First-principles data

Q: What does AM05 give for Mo<sub>3</sub>Cu (space group Cmmm)?
A: The density of states within about 0.2 eV of the Fermi level is 0.590 states/eV per atom and the mean Fermi velocity is 6.149 10⁵ m/s.

Task: estimate the PBEsol result for alpha-Ti (space group P6<sub>3</sub>/mmc).
Answer: resistivity times mean free path, ρλ (in the basal plane) 12.53 10⁻¹⁶ Ω m² and resistivity times mean free path, ρλ (along c) 9.781 10⁻¹⁶ Ω m²

Task: estimate the PET-OMat-S (machine-learned potential) result for AuCu<sub>4</sub>Ag (space group F-43m).
Answer: bulk modulus 124 GPa

Task: estimate the WC result for TiMo<sub>2</sub>N (space group P4/nmm).
Answer: density of states within about 0.2 eV of the Fermi level 0.610 states/eV per atom

Q: What does HSE06 give for Ga3Al3P4Bi2 (space group Pmm2) (on the lattice of Ga3Al3P4Sb2)?
A: The calculated band gap is 0.8 eV.

In the lab, unstrained SiC (51-layer polytype, R3m) shows a volume of 10.34 Å³/atom (diffraction).
Q: What does GFN1-xTB (tight binding) give for SiC (space group Cmmm) (+0.8% (001) biaxial strain)?
A: The volume is 15 Å³ per atom.

Task: estimate the HSE06+D3 result for H4SnNCl3 (space group R3) (at 1.5 GPa).
Answer: lowest optical phonon at the zone centre (negative if imaginary) 55.56 cm⁻¹

Q: What does vdW-DF3-opt1 give for ordered Ba<sub>0.5</sub>Ca<sub>0.5</sub>Sr<sub>2</sub>InO (space group I4/mmm)?
A: The density of states within about 0.2 eV of the Fermi level is 0.801 states/eV per atom.